{"compound": "trigonal Ge2SbScTe5", "space_group": "P3m1", "system": "ε_biax = +2% in the (0001) plane", "method": "HSE06", "theoretical min. direct gap [eV]": 0.689}
{"compound": "ZnS", "space_group": "P63mc", "system": "+2.25% uniaxial strain along [1-100]", "method": "r2SCAN", "theoretical min. direct gap [eV]": 2.618, "experiment": "unstrained ZnS (sphalerite, F-43m): band gap 3.6 eV (at Γ)"}
{"compound": "cubic Ba2GaO6Ta", "space_group": "Fm-3m", "method": "HSE06@PBE", "theoretical min. direct gap [eV]": 5.802}
{"compound": "monoclinic CdCl2SSr", "space_group": "P2/m", "method": "TASK", "theoretical min. direct gap [eV]": 3.282}
{"compound": "orthorhombic Cd2SeTe3Zn2", "space_group": "Fmm2", "method": "HSE06", "theoretical min. direct gap [eV]": 1.616}
{"compound": "monoclinic HgMg2S4Zn", "space_group": "Cm", "system": "keeping the Cd2HgZnS4 lattice", "method": "r²SCAN0", "theoretical min. direct gap [eV]": 3.094}
{"compound": "anti-La2O3-type Mg3N2", "system": "ε_biax = -3% in the (11-20) plane", "method": "r2SCAN", "theoretical min. direct gap [eV]": 2.529, "experiment": "unstrained Mg3N2 (anti-bixbyite, Ia-3): band gap 2.8 eV"}
{"compound": "alpha-O7Si2Y2", "system": "uniaxial strain ∥ [001]: +0.5%", "method": "HSE06", "theoretical min. direct gap [eV]": 6.683}
{"compound": "triclinic C26H26Br2N2S3", "space_group": "P-1", "method": "rVV10", "theoretical min. direct gap [eV]": 0.977}
{"compound": "WS2", "space_group": "P-6m2", "system": "at 3 GPa", "method": "HSEsol", "theoretical min. direct gap [eV]": 2.495, "direction-averaged hole mass m_h (harmonic mean) [m₀]": 0.730, "experiment": "WS2 (P63/mmc) at ambient pressure: smallest direct gap 2.0 eV (300 K, A exciton transition energy, exciton binding not added); WS2 (single layer, P63/mmc): hole mass 0.39 m_e (monolayer, film, 300 K, parabolic fit of ARPES bands)"}
{"compound": "orthorhombic AgBiF4", "space_group": "Pmn21", "method": "HSE06@PBE", "theoretical min. direct gap [eV]": 4.104}
{"compound": "tetragonal Al2O6PbZr", "space_group": "P4/mmm", "method": "HSEsol", "theoretical min. direct gap [eV]": 3.904}
{"compound": "tetragonal Al2GeSe", "space_group": "I-42d", "system": "ε_biax = -0.8% in the (001) plane", "method": "HSE06", "theoretical min. direct gap [eV]": 2.039, "direction-averaged hole mass m_h (harmonic mean) [m₀]": 0.482, "total energy per atom referenced to zero strain [meV atom⁻¹]": 1.052, "average in-plane stress (tensile positive) [GPa]": -0.819}
{"compound": "La3YAl2O9", "space_group": "P3m1", "method": "HSEsol", "theoretical min. direct gap [eV]": 3.999}
{"compound": "In4Al3As6Sb", "space_group": "R3m", "method": "HSE06", "theoretical min. direct gap [eV]": 0.840}
{"compound": "monoclinic HgMg2SSe3Zn", "space_group": "Pm", "system": "at 4 gigapascals", "method": "HSEsol", "theoretical min. direct gap [eV]": 1.920}
{"compound": "tetragonal CdLa2O2P2Zn", "space_group": "P-4m2", "method": "sX-LDA", "theoretical min. direct gap [eV]": 1.534}
{"compound": "Hf2N2Se", "space_group": "P63/mmc", "system": "-0.8% biaxial strain in the (0001) plane", "method": "DD-PBE0", "theoretical min. direct gap [eV]": 2.584}
{"compound": "chalcopyrite CuInTe2", "method": "PBEsol+D3(BJ)", "theoretical min. direct gap [eV]": 0.150, "experiment": "band gap 0.95 eV (chalcopyrite, 298 K)"}
{"compound": "CdBAsO5", "space_group": "P3121", "system": "on the lattice of CaBAsO5", "method": "SCAN+rVV10", "theoretical min. direct gap [eV]": 1.814}
{"compound": "tetragonal AgAuSiTe4Zn", "space_group": "I-4", "method": "MN15", "theoretical min. direct gap [eV]": 1.717}
{"compound": "monoclinic S4TeTl2", "space_group": "C2/m", "method": "HSE06+D3", "theoretical min. direct gap [eV]": 1.669}
{"compound": "tetragonal Al4Ga2P3Sb3", "space_group": "P-4m2", "system": "P-4m2 site ordering, fraction of unlike pairs = 44%", "method": "HSE06", "theoretical min. direct gap [eV]": 1.138, "energy measured from that of the P-4m2 ordering with an unlike-pair fraction of 22% [meV atom⁻¹]": 0.607}
{"compound": "monoclinic C6H3Cl3", "space_group": "C2/c", "system": "ε_biax = -2.4% in the (001) plane", "method": "DSH", "theoretical min. direct gap [eV]": 6.668}